rVV10 predicts that HfZrS2Se2 in Cm has a mean distance from the Zr site to its 6 nearest neighbours of 2.656 Å.
PBEsol gives SrRu2GeAs in Fmm2 (Fmm2 order) (remark: doubtful: it relaxed to a cell whose proportions differ from the given one's by over 8%) a formation energy of -0.6 eV/atom.
LDA gives Na3CrI6 in P-31c a largest spin moment on one atom of 2.861 μB.
r2SCAN predicts that Ba2Zn2GeSn in P-6m2 (-3% uniaxial strain along [0001]) (remark: doubtful) has an energy relative to the unstrained cell of 4.148 meV/atom.
rev-vdW-DF2 gives CuP2MoSe6 in C2 a largest spin moment on one atom of 2.049 μB.
r2SCAN gives CsRbPdSe2 in C2/m (C2/m order with 36% unlike pairs) a volume of 31 Å³/atom.
PBEsol predicts that NaBaZnBi in F-43m has a bulk modulus of 26 GPa.
AM05 predicts that TiO2 in P6222 (started as P6222) has a volume of 20 Å³/atom. Experimentally, TiO2 (P42/mnm) has a volume of 10.41 Å³/atom (diffraction).
r2SCAN gives Ba2SeH2 in I4/mmm (remark: doubtful) a hole mass (harmonic mean over directions) of 2.374 m_e.
LAK gives TiSn3S7Se in R3m (+2% uniaxial strain along [0001]) a mean electron effective mass of 0.62 m_e.
LDA gives ZrMn2Pd9 in P4/mmm a net magnetic moment of 0.7 μB/atom.
r2SCAN+D4 predicts that CO2 in Pbcn (at 6 GPa) has a volume of 11 Å³/atom. In the lab, CO2 (Pa-3) at ambient pressure shows a volume of 14.82 Å³/atom (150 K, diffraction).
PET-OMat-S (machine-learned potential) gives MgCdHg2Se4 in P3m1 (P3m1 order with 30% unlike pairs) an elastic constant C44 of 13.41 GPa, a highest zone-centre vibration of the computed cell of 276.0 cm⁻¹, an energy relative to the P3m1 order with 20% unlike pairs of 2.153 meV/atom, a Poisson's ratio (Hill average) of 0.345, a longitudinal speed of sound in a polycrystal of 3.248 km/s and a transverse speed of sound in a polycrystal of 1.580 km/s.
HSE06 predicts that NaBi2TaO6 in R3 (R3 order with 46% unlike pairs) has an energy relative to the R3 order with 100% unlike pairs of 38.29 meV/atom.
HSE06+D3(BJ) predicts that C4H8I4Sn in P-42_1c has a volume of 18 Å³/atom. Experimentally, C4H8I4Sn (P-421c) has a volume of 19.25 Å³/atom (298 K, diffraction).
vdW-DF-cx predicts that HfV2N in P4/nmm has a formation energy of -1.1 eV/atom.
BEEF-vdW predicts that Ag3GeF7 in R3m (on the lattice of Ag3TiF7) has an onset of strong absorption (10 per μm) of 3.396 eV, a reflectance at 589 nm of 9.517 %, a refractive index at 589 nm of 1.882, an extinction coefficient at 589 nm of 0.117, a refractive index at 193 nm of 1.763 and an extinction coefficient at 193 nm of 0.355.
HSEsol gives BaCu2O2 in I4_1/amd (+1.5% biaxial strain in the (110) plane) a computed smallest direct gap of 2.740 eV.
r2SCAN gives PdAuAg2Sn6 in P2 (-0.8% uniaxial strain along [100]) a longest distance from Sn to its first shell of neighbours of 3.455 Å and a mean transverse strain of 0.317 %.
DD-RSH-CAM gives C10H10F6ClN2P in C2/m (+1.5% shear strain between [100] and [010]) (remark: doubtful: the differences between the cells may be largely numerical noise or rounding) a computed band gap of 7.6 eV.
r2SCAN predicts that Ba2CoB2O6 in R-3m (+1.2% biaxial strain in the (0001) plane) has a lattice constant a of 5.430 Å, a lattice constant c of 16.24 Å, a density of 5.420 g/cm³, a mean distance to the nearest neighbour of 1.711 Å, a shortest distance from B to its first shell of neighbours of 1.392 Å and a longest distance from B to its first shell of neighbours of 1.392 Å.
HSE03 predicts that Ta5Rh in Cmmm (+2% uniaxial strain along [100]) has a density of states within about 0.2 eV of the Fermi level of 0.599 states/eV per atom, an energy relative to the unstrained cell of 3.482 meV/atom and a uniaxial stress, positive in tension of 3.059 GPa.
LDA (VWN) predicts that 3R-MoSe2 in R3m (+2% uniaxial strain along [0001], other dimensions held) has a hole mass (harmonic mean over directions) of 1.101 m_e. When MoSe2 (P63/mmc) is measured, the hole mass is 0.6 m_e (monolayer, 80 K, micro-ARPES).
MACE-MPA-0 (machine-learned potential) gives CoPtTi2Si4 in Pm (remark: doubtful: it relaxed to a cell whose proportions differ from the given one's by over 8%) a bulk modulus of 125 GPa.